DFT results

compound & symmetry & system & functional & remark & result & expt. \\
\hline
Zr$_4$SnTe$_{10}$ & C2/m & - & r²SCAN+D3(BJ) & - & calculated density 6.231 g cm⁻³; nearest-neighbor distance averaged over all atoms 2.897 angstrom; a-axis lattice constant 35.35 angstrom; b lattice parameter 3.983 angstrom; unit-cell parameter c 6.661 angstrom; cell angle beta (conventional cell) 90.10 ° & - \\
B1 zinc telluride & - & - & GGA-PBEsol & - & calculated density 7.091 g cm⁻³; nearest-neighbor distance averaged over all atoms 2.827 angstrom; a-axis lattice constant 5.654 angstrom; ⟨d⟩ from the Zn site to its 6 NNs 2.827 angstrom & ZnTe (sphalerite, F-43m): density = 5.68 g/cm³ \\
IrCuHgGa & I$\bar{4}$m2 & - & r²SCAN & - & calculated density 14.35 g cm⁻³; nearest-neighbor distance averaged over all atoms 2.777 angstrom; a-axis lattice constant 3.948 angstrom; unit-cell parameter c 7.813 angstrom; ⟨d⟩ from the Hg site to its 12 NNs 2.782 angstrom & - \\
La$_5$N$_4$As & Immm & - & r²SCAN & - & calculated density 6.572 g cm⁻³; nearest-neighbor distance averaged over all atoms 2.589 angstrom; a-axis lattice constant 3.814 angstrom; b lattice parameter 5.641 angstrom; unit-cell parameter c 19.39 angstrom; ⟨d⟩ from the N site to its 6 NNs 2.716 angstrom & - \\
CuV$_2$Se$_6$ & C2/m & - & r²SCAN+rVV10 & - & calculated density 5.807 g cm⁻³; nearest-neighbor distance averaged over all atoms 2.434 angstrom; a-axis lattice constant 12.42 angstrom; b lattice parameter 3.249 angstrom; unit-cell parameter c 10.20 angstrom; cell angle beta (conventional cell) 117.4 ° & - \\
AgYPo$_2$ & R$\bar{3}$m & - & GGA-PBEsol & - & calculated density 8.529 g cm⁻³; nearest-neighbor distance averaged over all atoms 3.080 angstrom; a-axis lattice constant 4.433 angstrom; unit-cell parameter c 21.10 angstrom; ⟨d⟩ from the Ag site to its 6 NNs 3.054 angstrom & - \\
Pt$_2$Ni$_3$ & I4/mmm & - & GGA-PBEsol & - & calculated density 15.18 g cm⁻³; nearest-neighbor distance averaged over all atoms 2.537 angstrom; a-axis lattice constant 2.659 angstrom; unit-cell parameter c 17.52 angstrom; ⟨d⟩ from the Ni site to its 12 NNs 2.586 angstrom & - \\
NbNi$_2$ & Fd$\bar{3}$m & +1.6% isotropic strain within the (001) plane & r²SCAN & - & calculated density 9.030 g cm⁻³; nearest-neighbor distance averaged over all atoms 2.506 angstrom; shortest Ni nearest-neighbour distance 2.379 angstrom; d$_{max}$ from Ni to its first coordination shell 2.418 angstrom; lattice strain perpendicular to the (001) planes -1.698 % & - \\
Sr$_2$LuFeO$_6$ & Fm$\bar{3}$m & +1% isotropic strain within the (001) plane & r²SCAN & not the ground state & calculated density 6.477 g cm⁻³; nearest-neighbor distance averaged over all atoms 2.078 angstrom; shortest Lu nearest-neighbour distance 2.132 angstrom; d$_{max}$ from Lu to its first coordination shell 2.158 angstrom; lattice strain perpendicular to the (001) planes -0.540 % & - \\
Sc3Hf2TiIr6 & Cmmm & - & r²SCAN & - & calculated density 14.06 g cm⁻³; nearest-neighbor distance averaged over all atoms 2.757 angstrom; a-axis lattice constant 4.370 angstrom; b lattice parameter 13.11 angstrom; unit-cell parameter c 6.979 angstrom; ⟨d⟩ from the Ti site to its 14 NNs 2.944 angstrom & - \\
trizinc dinitride (Zn$_3$N$_2$) & P$\bar{3}$m1 & - & r²SCAN & - & calculated density 6.798 g cm⁻³; nearest-neighbor distance averaged over all atoms 2.085 angstrom; a-axis lattice constant 3.340 angstrom; unit-cell parameter c 5.667 angstrom; average distance from the Zn site to the atoms in its nearest-neighbour shell 2.184 angstrom & Zn3N2 (cubic D5_3 type, Ia-3): density = 6.22 g/cm³ \\
ordered Sr$_{0.5}$Ca$_{0.5}$Sc$_2$O$_4$ & Amm2 & - & r²SCAN & - & calculated density 4.198 g cm⁻³; nearest-neighbor distance averaged over all atoms 2.136 angstrom; a-axis lattice constant 10.52 angstrom; b lattice parameter 3.153 angstrom; unit-cell parameter c 10.39 angstrom; ⟨d⟩ from the Sc site to its 6 NNs 2.148 angstrom & - \\
Hf$_2$ScN & P6$_3$/mmc & - & GGA-PBEsol & - & calculated density 10.06 g cm⁻³; nearest-neighbor distance averaged over all atoms 2.476 angstrom; a-axis lattice constant 3.194 angstrom; unit-cell parameter c 15.54 angstrom; ⟨d⟩ from the Hf site to its 3 NNs 2.236 angstrom & - \\
Cr3Fe & P63/mmc & - & GGA-PBEsol & - & calculated density 7.995 g cm⁻³; nearest-neighbor distance averaged over all atoms 2.465 angstrom; a-axis lattice constant 4.970 angstrom; unit-cell parameter c 4.114 angstrom; ⟨d⟩ from the Cr site to its 12 NNs 2.498 angstrom & - \\
Mn$_8$Sn & I4/mmm & - & r²SCAN & - & calculated density 8.913 g cm⁻³; nearest-neighbor distance averaged over all atoms 2.318 angstrom; a-axis lattice constant 7.618 angstrom; unit-cell parameter c 3.584 angstrom; ⟨d⟩ from the Mn site to its 12 NNs 2.526 angstrom & - \\
Ti3VCo4 & P4/mmm & - & GGA-PBEsol & - & calculated density 7.144 g cm⁻³; nearest-neighbor distance averaged over all atoms 2.527 angstrom; a-axis lattice constant 2.929 angstrom; unit-cell parameter c 11.65 angstrom; average distance from the Co site to the atoms in its nearest-neighbour shell 2.635 angstrom & - \\
V$_6$NiP & P$\bar{3}$ & - & r²SCAN & - & calculated density 6.647 g cm⁻³; nearest-neighbor distance averaged over all atoms 2.368 angstrom; a-axis lattice constant 6.536 angstrom; unit-cell parameter c 8.009 angstrom & - \\
MgSnSeTe & P3m1 & - & r²SCAN+rVV10 & - & calculated density 4.590 g cm⁻³; nearest-neighbor distance averaged over all atoms 2.732 angstrom; a-axis lattice constant 4.243 angstrom; unit-cell parameter c 16.22 angstrom; average distance from the Mg site to the atoms in its nearest-neighbour shell 2.654 angstrom & - \\
LaNiO$_2$ & R$\bar{3}$m & - & GGA-PBEsol & - & calculated density 5.447 g cm⁻³; nearest-neighbor distance averaged over all atoms 1.923 angstrom; a-axis lattice constant 3.868 angstrom; unit-cell parameter c 16.20 angstrom; ⟨d⟩ from the La site to its 6 NNs 2.425 angstrom & - \\
Ta$_2$WPtSe$_8$ & P$\bar{6}$m2 & - & r²SCAN+D3(BJ) & - & calculated density 8.831 g cm⁻³; nearest-neighbor distance averaged over all atoms 2.564 angstrom; a-axis lattice constant 3.423 angstrom; unit-cell parameter c 25.44 angstrom; ⟨d⟩ from the Pt site to its 6 NNs 2.529 angstrom & - \\
Hg$_4$P$_6$N$_{12}$O & I$\bar{4}$3m & - & r²SCAN & - & calculated density 6.535 g cm⁻³; nearest-neighbor distance averaged over all atoms 1.755 angstrom; a-axis lattice constant 8.415 angstrom; ⟨d⟩ from the Hg site to its 4 NNs 2.283 angstrom & - \\
AlZrSc$_5$Sn & Amm2 & - & r²SCAN & - & calculated density 4.328 g cm⁻³; nearest-neighbor distance averaged over all atoms 3.087 angstrom; a-axis lattice constant 5.101 angstrom; b lattice parameter 6.316 angstrom; unit-cell parameter c 11.00 angstrom; ⟨d⟩ from the Al site to its 12 NNs 3.141 angstrom & - \\
ilmenite cadmium metastannate & - & - & GGA-PBEsol & - & calculated density 7.097 g cm⁻³; nearest-neighbor distance averaged over all atoms 2.095 angstrom; a-axis lattice constant 5.493 angstrom; unit-cell parameter c 14.99 angstrom; ⟨d⟩ from the Cd site to its 6 NNs 2.344 angstrom & a = 5.453, c = 14.96 Å; CdSnO3 (perovskite type, Pnma): density = 7.615 g/cm³ (X-ray cell volume) \\
RbNaZnSe2 & C2/c & - & HSE & - & calculated density 3.759 g cm⁻³; nearest-neighbor distance averaged over all atoms 2.753 angstrom; a-axis lattice constant 8.641 angstrom; b lattice parameter 12.12 angstrom; unit-cell parameter c 6.800 angstrom; cell angle beta (conventional cell) 124.6 ° & - \\
TiCoNiAl & P4$_2$22 & - & GGA-PBEsol & - & calculated density 6.528 g cm⁻³; nearest-neighbor distance averaged over all atoms 2.477 angstrom; a-axis lattice constant 5.765 angstrom; unit-cell parameter c 5.892 angstrom & - \\
Fe$_8$Pt & I4/mmm & NSP calculation & r²SCAN & - & calculated density 11.20 g cm⁻³; nearest-neighbor distance averaged over all atoms 2.360 angstrom & - \\
CoAu2SnIn & P3m1 & spins alternating (0001) planes & GGA-PBEsol & - & calculated density 12.19 g cm⁻³; nearest-neighbor distance averaged over all atoms 2.658 angstrom & - \\
Cu4MgHgSn2Se4Te4 & Amm2 & - & r²SCAN & - & calculated density 5.892 g cm⁻³; nearest-neighbor distance averaged over all atoms 2.524 angstrom; a-axis lattice constant 8.574 angstrom; b lattice parameter 8.529 angstrom; unit-cell parameter c 11.89 angstrom; ⟨d⟩ from the Mg site to its 4 NNs 2.704 angstrom & - \\
Na$_4$ZnSb$_2$ & R$\bar{3}$m & - & HSE & - & calculated density 2.911 g cm⁻³; nearest-neighbor distance averaged over all atoms 2.893 angstrom; a-axis lattice constant 5.404 angstrom; unit-cell parameter c 27.12 angstrom; average distance from the Sb site to the atoms in its nearest-neighbour shell 2.491 angstrom & - \\
HfZrSeO$_5$ & Pm & - & r²SCAN+D3(BJ) & - & calculated density 6.721 g cm⁻³; nearest-neighbor distance averaged over all atoms 1.923 angstrom; a-axis lattice constant 4.051 angstrom; b lattice parameter 3.283 angstrom; unit-cell parameter c 7.996 angstrom; cell angle beta (conventional cell) 95.22 ° & - \\
V6C3N & R3 & - & r²SCAN & - & calculated density 5.854 g cm⁻³; nearest-neighbor distance averaged over all atoms 1.981 angstrom; a-axis lattice constant 5.031 angstrom; unit-cell parameter c 13.81 angstrom; ⟨d⟩ from the V site to its 4 NNs 2.026 angstrom & - \\
Pb$_2$Te$_2$Se & Cmcm & - & GGA-PBEsol & - & calculated density 8.034 g cm⁻³; nearest-neighbor distance averaged over all atoms 3.012 angstrom; a-axis lattice constant 4.410 angstrom; b lattice parameter 22.85 angstrom; unit-cell parameter c 6.141 angstrom; ⟨d⟩ from the Pb site to its 6 NNs 3.122 angstrom & - \\